Simulation summary

Formula	Space group	Case	Theory	Remark	Result	observed
(001) rock-salt ZrN surface	Fm3̄m	thickness t = 13.7 Å	PET-OMat-S (machine-learned potential)	-	E_surf 1.16 J/m^2	-
(010) TaWMo surface	Amm2	thickness t = 4.5 Å	r2SCAN	doubtful	average DOS within approximately ±0.2 eV of the Fermi level 1.207 states/eV per atom	-
MoSi₂C₃	P3m1	Al-for-Si substitution (site 2 of 4), 1 out of 16	PET-OMat-S (machine-learned potential)	-	substitutional energy 0.61 eV	-
InGaO₃	R3c	-	PBE	-	hole effective mass (harmonic mean over directions) 1.579 m_e; maximum zone-centre phonon frequency ω_max of the modelled cell 603.5 cm⁻¹; ΔH_mix relative to In₂O₃ (R3̄c) and Ga₂O₃ (R3̄c) 23.30 meV per atom	-
anatase (TiO₂)	-	-	PBEsol+U	-	mean atomic volume 11.6 Å³/atom	volume = 11.37 Å³/atom (298 K, diffraction)
Y₃C₂I	P3̄m1	N-for-C substitution, 1 out of 8	PET-OMAD-S+D3(BJ) (machine-learned potential)	-	substitutional energy -3.08 eV	-
(100) YInN₂ surface	P4/nmm	thickness t = 6.9 Å	HSE06@PBE	-	calculated Eg 1.11 eV	-
Ge₂Si₃C₃Sn₂	P3m1	As-for-Sn substitution (3-fold site), 1 out of 6	r2SCAN	-	cell length a 3.588 Å; lattice constant c 14.89 Å; mean distance between the dopant and its 3 nearest neighbours 2.067 Å; relative change in mean atomic volume -1.014 %	-
Mo₂Fe	-	(001) thin film, approximately 13 Å thick, {110} in cubic notation, with rhenium replacing the outermost molybdenum	PW91	-	average DOS within approximately ±0.2 eV of the Fermi level 1.010 states/eV per atom; spin polarization near EF -2.05 %; maximum spin magnetic moment on a single atom 2.225 Bohr magnetons	-
ordered Sn₀.₁Ge₀.₁Si₀.₈	R3m	-	PBE	-	cell length a 3.971 Å; lattice constant c 48.71 Å	-
SnC	P3m1	-	LDA	-	average DOS within approximately ±0.2 eV of the Fermi level 0.090 states/eV per atom	-
Ge₄Bi₃SbSe₁₀	Pm	-	PBEsol	-	formation energy per atom -0.24 eV per atom	-
wurtzite ZnS	P6₃mc	-	PBE	doubtful: it includes the strain energy of another functional's geometry	formation energy per atom -0.81 eV per atom	ZnS (sphalerite, F-43m): formation enthalpy = -205.98 kJ/mol (298.15 K)
(100) ordered Zr₀.₅Hf₀.₅O₂ surface	I4̄m2	thickness t = 6.0 Å	PBEsol	-	electron affinity χ 2.94 eV	-
VWSi4	Cmmm	(010) surface, 15.6 Å film	PBEsol	-	E_surf 2.59 J/m^2	-
ordered Ge₀.₅Si₂.₅N₄	Pm	-	HSE06@PBE	-	calculated Eg 5.60 eV	-
ordered GeS₀.₅Se₀.₅	Pmc2₁	ultrathin sheet, 2-layer	r2SCAN	doubtful: it includes the strain energy of another functional's geometry	energy of cleavage 0.24 J/m^2	-
AlB2-type ZrB2	P6/mmm	-	PBEsol	-	mean atomic volume 10.1 Å³/atom	volume = 10.18 Å³/atom (diffraction)
SnPt₂Se₆	P3̄m1	neutral antisite Se on the Sn sublattice, 36-atom host supercell, chemical potentials taken from the elemental phases	r2SCAN+rVV10	doubtful: it includes the strain energy of another functional's geometry	ΔEf 1.80 eV	-
zinc-blende Si₀.₅Ge₀.₅	-	-	PBE	-	mean atomic volume 22.1 Å³/atom	-
(010) InAl₂PAs₂ surface	Cm	thickness t = 4.1 Å	PBEsol	-	E_surf 0.63 J/m^2	-
(100) K₂PtH₄ surface	I4/mmm	thickness t = 11.4 Å	LDA	-	electron affinity χ 2.54 eV	-
CrPS4	C2/m	sheet, 2 layers	rev-vdW-DF2	-	IP 5.84 eV	-
CsKNa2	P4/mmm	-	PBEsol	-	mean atomic volume 58.9 Å³/atom	-